Calculated properties

According to DD-r2SCANH with spin-orbit coupling, Hg2Zn2OF6 (space group Fd-3m) has a bandgap difference (lowest direct − fundamental, DD-r2SCANH) of 0.00 eV.
According to DFT (PBE), NaSbO3 (space group Fd-3m) has a volume per atom of 14.0 Å³/atom. In the lab, it shows a volume of 13.27 Å³/atom (diffraction).
According to r2SCAN meta-GGA, Eu2TiTaO6 (space group P4/mmm) has a maximum local magnetic moment of 6.80 μB, a J_s of 1.27 T, a Fermi-level spin polarization magnitude of 3 % and an E(lowest non-FM order) − E(FM) of 6 meV per magnetic atom.
At the HSE06 hybrid DFT level, BiB2AsO6 (space group C2) shows a net magnetic moment μ of 0.00 μB/atom.
At the r2SCAN+rVV10 level, BaAgTlC3S2 (space group P-3m1) shows a density ρ of 5.40 g/cm^3, an atomisation energy per atom of 5.32 eV atom⁻¹ and a Fermi-level density of states of 0.012 per eV per atom.
At the r2SCAN meta-GGA level, YPd3S4 (space group Pm-3n) (spin-paired calculation) shows a computed electronic band gap of 0.00 eV.
According to r2SCAN meta-GGA, InSnTe (space group R-3m) has a net magnetic moment μ of 0.00 μB/atom.
According to r2SCAN meta-GGA, EuAlSi (space group P63/mmc) has a maximum local magnetic moment of 6.82 μB, a J_s of 0.00 T, a Fermi-level spin polarization magnitude of 0.0 % and an E(lowest non-FM order) − E(FM) of -7 meV per magnetic atom.
According to r2SCAN meta-GGA, LaSc(BO3)2 (space group R-3c) has a static ε_r of 13.0.
At the r2SCAN meta-GGA level, Mn2CoSb2 (space group Ibam) shows a net magnetic moment μ of 1.77 μB/atom.
At the DFT (PBE) level, antifluorite K2O (space group Fm-3m) shows a net magnetic moment μ of 0.00 μB/atom.
At the r2SCAN+U level, Li2Fe2MoO5 (space group P1) shows a volume per atom of 9.7 Å³/atom.